* TiSSe, two-dimensional crystal, 180°-twisted bilayer, S-on-Ti stacking: PBE+D3(BJ) calculated band gap 0.00 eV
* Pb3CdSe2S2 (R-3m), m/n superlattice, m = 4, n = 4: PET-OMat-S (machine-learned potential) shear modulus (Hill average) 16.87 GPa, Young's modulus (Hill average) 45.66 GPa, elastic constant C11 68.66 GPa, elastic constant C12 44.64 GPa, elastic constant C13 41.01 GPa, elastic constant C33 77.39 GPa
* Cd2MgZnO4 (P-4m2), 1 + 1 superlattice: DFT-PBEsol electron effective mass 0.11 electron masses
* Cd4TeSSe2 (P3m1), 1 + 1 superlattice: DFT-HSE06 calculated band gap 0.65 eV
* wurtzite GaAs: DFT-PBE calculated band gap 0.17 eV; vs expt.: GaAs (phase not stated): band gap = 1.43 eV (E0 gap)
* Ti2CoCu (P4/nmm): DFT-PBE formation energy -0.14 eV per atom
* Co2Ir2NiCu3 (P2), m/n superlattice, m = 1, n = 1: MACE-MPA-0 (machine-learned potential) volume 12.4 Å³ per atom
* InGaS2, sheet, two layers, turned 180°, S over a hollow: DFT-HSE06 (remark: doubtful) electron affinity 4.41 eV
* Fe2MnNiB4 (Pm), 1 + 1 superlattice: DFT-r2SCAN magnetic moment 0.47 μB per atom
* Mo2S2TeSe (R3m), m/n superlattice, m = 1, n = 1: r²SCAN+rVV10 volume 20.3 Å³ per atom
* SrTiO3 (P4mm): DFT-PBE (remark: doubtful) lattice constant c 3.977 Å
* WSe2, two-dimensional crystal, parallel-stacked bilayer, Se on top of Se: rev-vdW-DF2 binding energy of the two layers 0.229 J/m²
* Pb3CdTe2Se2 (Cm), m/n superlattice, m = 1, n = 1: DFT-r2SCAN density 7.835 g/cm³, mean distance to the nearest neighbour 3.022 Å, lattice constant a 14.59 Å, lattice constant b 4.412 Å, lattice constant c 7.672 Å, β of the conventional cell 100.1 °
* Li2TaNbN2Cl2 (P3m1), m/n superlattice, m = 2, n = 2: DFT-PBEsol volume 13.3 Å³ per atom
* lonsdaleite Si: DFT-PBE calculated band gap 0.48 eV; vs expt.: band gap = 1.2 eV (4-layer polytype, optical transmission)
* Ti2Te2P, sheet, two layers, parallel, Te over Te: r²SCAN+D3(BJ) work function 5.01 eV
* cubic perovskite CsHgF3: DFT-PBE formation energy -1.99 eV per atom
* NaAgCl2 (P4/nmm), m/n superlattice, m = 4, n = 4: DFT-PBE calculated band gap 1.59 eV
* ZnCCo3 (Pm-3m): revPBE magnetic moment 0.22 μB per atom
* BiSbSe3, sheet: DFT (LDA) ionization energy 5.90 eV
* Ga4Sb3P (P-43m): PET-OMAD-S (machine-learned potential) formation energy -0.15 eV per atom
* Ta2Nb2C2TeS (Pmm2), m/n superlattice, m = 1, n = 1: DFT-r2SCAN calculated band gap 0.00 eV
* AlW2 (Fmmm): vdW-DF-cx density of states within about 0.4 eV of the Fermi level 0.508 states/eV per atom
* HfZrS4 (P-3m1), m/n superlattice, m = 1, n = 1: PBE+D3(BJ) volume 21.6 Å³ per atom
* ZrSnHf2O8 (Cmmm), 1 + 1 superlattice: DFT-PBE calculated band gap 2.70 eV
* SnZnTe2, two-dimensional crystal, two monolayers stacked with a 180° twist, tellurium above tellurium: r²SCAN+D3(BJ) lattice constant a 4.268 Å, mean distance to the nearest neighbour 2.707 Å, height between the outermost atoms 14.24 Å, spacing of the two layers' centres 9.184 Å
* Ti2PdPtGeSi (Pmm2), m/n superlattice, m = 1, n = 1: PET-MAD-S 1.6+D3(BJ) (machine-learned potential) elastic Debye temperature 363.7 K
* CrSe2, two-dimensional crystal, bilayer, parallel stacking, Se over Cr: DFT (LDA) density of states within about 0.2 eV of the Fermi level 0.819 states/eV per atom, spin polarisation near the Fermi level 84.61 %, largest spin moment on one atom 2.292 μB
* MgCdS2 (I-42d): PET-OMAD-S (machine-learned potential) volume 23.6 Å³ per atom
* SrZnNF (P4/nmm): DFT-PBE (remark: doubtful) hole mass (harmonic mean over directions) 0.729 m_e
* Nb2GaC MAX phase (P63/mmc): SCAN calculated band gap 0.00 eV
* Bi2S3, two-dimensional crystal, untwisted bilayer, S over a subsurface S site of the other layer: PBEsol+D3(BJ) calculated band gap 0.62 eV